Calculated properties

crystal & space group & case & lab value & method & remark & result \\
\hline
β-GaS & P63/mmc & -1.5% uniaxial strain along [0001] & unstrained GaS (P63/mmc): volume 21.57 Å³/atom (diffraction) & rev-vdW-DF2 & - & mean atomic volume 21.4 Å^3/atom \\
zinc-blende cadmium monoxide & - & - & CdO (Fm-3m): volume 12.94 Å³/atom (diffraction) & PET-OMAD-S (machine-learned potential) & - & mean atomic volume 16.2 Å^3/atom \\
AlCo6P4 & P-6m2 & - & - & DFT (PBEsol) & - & ρ(300 K) 69.5 μΩ-cm \\
InGaO3 & Pcca & on the lattice of BiGaO3 & unstrained InGaO3 (β-Ga2O3 type, C2/m): band gap 3.3 eV (approximate) & hybrid DFT (HSE06) & - & calculated E_g^dir 2.348 eV \\
HfNbCN & Pmma & - & - & SCAN & - & mean atomic volume 11.5 Å^3/atom \\
Al3AsSb2 & Imm2 & - & - & DFT (PBEsol) & without LO-TO splitting & highest optical phonon frequency at Γ 342 1/cm \\
Al3P2As & I-4m2 & - & - & DFT (r2SCAN) & - & mean atomic volume 21.2 Å^3/atom \\
Mn2SiMoC4 & P3m1 & - & - & DFT (PBEsol) & - & calculated band gap E_g 0.00 eV \\
Fr2Cs6Te3Se & Fmm2 & - & - & LDA+SOC & - & calculated band gap E_g 1.32 eV \\
Sc2GaAlN4 & P4/mmm & +1.2% biaxial strain in the (001) plane & - & PET-OMat-S+D3(BJ) (machine-learned potential) & - & mean atomic volume 10.4 Å^3/atom \\
Zr3Ga & P63/mmc & - & - & DFT (r2SCAN) & - & theoretical density 6.903 g cm⁻³; nearest-neighbor distance averaged over all atoms 2.995 Å; unit cell dimension a 6.147 Å; c 5.048 Å; ⟨d⟩ from the Ga site to its 12 NNs 3.064 Å \\
Zr2Ir & I4/mmm & - & Zr2Ir (I4/mcm): band gap 0 eV (a metal, no gap) & optPBE-vdW & - & calculated band gap E_g 0.00 eV \\
4Hb-tantalum disulphide & P63/mmc & +1% biaxial strain in the (0001) plane & - & optB86b-vdW & - & density of states N(E) averaged over approximately E_F ± 0.4 eV 0.538 states/eV per atom; E(ε) − E(0) 2.618 meV atom⁻¹; average of the two in-plane principal stresses (tension taken as positive) 2.315 GPa \\
Ag2HgGeSSe3 & Cm & - & - & PET-OMAD-S (machine-learned potential) & - & E_f -0.19 eV/atom \\
Al2ZrO5 & Cmcm & +1% biaxial strain in the (001) plane, other dimensions held & - & evGW0@r²SCAN & - & calculated E_g^dir 7.313 eV \\
Zn2YSnN & P4/mmm & - & - & optB88-vdW & - & density of states N(E) averaged over approximately E_F ± 0.2 eV 0.153 states/eV per atom \\
NbMoSi4 & C2/m & - & - & hybrid DFT (HSE06) & without LO-TO splitting & highest optical phonon frequency at Γ 409 1/cm \\
SrCoRuGe2 & I-4m2 & - & - & HISS & - & mean atomic volume 18.2 Å^3/atom \\
Ge9Si & I-4 & - & - & DFT (PBEsol) & doubtful: the gap is so narrow that the bands may be inverted & direction-averaged hole mass m_h (harmonic mean) 0.038 mₑ \\
Sc3ZnN & Pm-3m & - & - & DFT (r2SCAN) & doubtful: the average over energy may be far from the value at the Fermi level itself, and can even change the other way & density of states N(E) averaged over approximately E_F ± 0.2 eV 0.614 states/eV per atom \\
Ba4Hg2BiAsSb2 & Pm & - & - & DFT (PBEsol) & doubtful: the cell and its end members may not have kept one structure & mixing enthalpy with respect to P21/m Ba2HgAsSb and P21/m Ba2HgBiSb 12.69 meV atom⁻¹ \\
Zr2HgI2Br2 & C2/m & - & - & PET-OMAD-S (machine-learned potential) & - & polycrystalline shear modulus in the Voigt-Reuss-Hill approximation 8.18 GPa; Hill-averaged Young's modulus 20.48 GPa; Poisson's ratio (Hill) 0.251; polycrystalline P-wave velocity 2.036 km/s; transverse elastic wave velocity in the polycrystal 1.174 km/s; elastic Debye temperature θ_D 122.5 K \\
Ga5P3As2 & Imm2 & - & - & PET-OMAD-S (machine-learned potential) & - & mean atomic volume 21.1 Å^3/atom \\
LaIrSiP & P4/nmm & - & - & DFT (r2SCAN) & - & theoretical density 8.086 g cm⁻³; nearest-neighbor distance averaged over all atoms 2.464 Å; unit cell dimension a 4.149 Å; c 9.310 Å; average first-shell bond length around the P site 2.234 Å \\